| Formula | Space group | System | Functional | Remark | Ionization potential [eV] | measured |
|---|---|---|---|---|---|---|
| wolframite-type scandium tantalate (001) | - | d_slab = 10.2 Å | LDA | - | 7.0 | - |
| germanium phosphide | #12 | sheet, 2L | HSE06@PBE | - | 5.2 | - |
| Cd2Zn3S4Se (11-20) | #160 | d_slab = 4.0 Å | PBE | - | 6.1 | - |
| fergusonite yttrium niobate (010) | #15 | d_slab = 5.5 Å | PBEsol | - | 7.1 | - |
| CsCNS (100) | #62 | d_slab = 4.0 Å | r2SCAN | - | 6.1 | - |
| Al3PAs2 (100) | #119 | d_slab = 6.0 Å | revPBE | - | 5.3 | - |
| MgIn2HfO6 (11-20) | #164 | d_slab = 7.0 Å | PBEsol | - | 5.9 | - |
| GeBiScTe4 | - | neutral scandium vacancy defect in a sheet, 28 atoms per supercell | PBEsol | doubtful: the cell, or its vacuum, may be too small for this result | 5.4 | - |
| ZrO2 | - | (100) film, about 7 Å thick | PBEsol | - | 7.5 | - |
| BiSb3Se2Te4 | #6 | sheet, 1-layer slab | HSE06@PBE | - | 5.1 | - |
| Ge2SSe | #11 | sheet, 1-layer slab | optB86b-vdW | - | 4.9 | Ge2SSe (alloy, Pnma): ionisation energy 5.6 eV (XPS) |
| Ge | P43212 | (001) surface, 9.0 Å film, hydrogen-capped | HSE06 | - | 5.4 | - |
| yttrium oxide (0001) | #167 | d_slab = 10.1 Å | HSE06@PBE | - | 4.8 | - |
| rock-salt SrO | Fm-3m | (110) surface, 5.4 Å film | PBEsol | - | 2.9 | - |
| rutile titanium dioxide (001) | #136 | d_slab = 5.9 Å | PBEsol | - | 6.9 | ionisation energy 7.36 eV (single crystal, (001) face, photoelectron spectroscopy) |
| BiSc3SeTe5 | #8 | sheet, 1-layer slab | PBE+D3(BJ) | doubtful | 4.9 | - |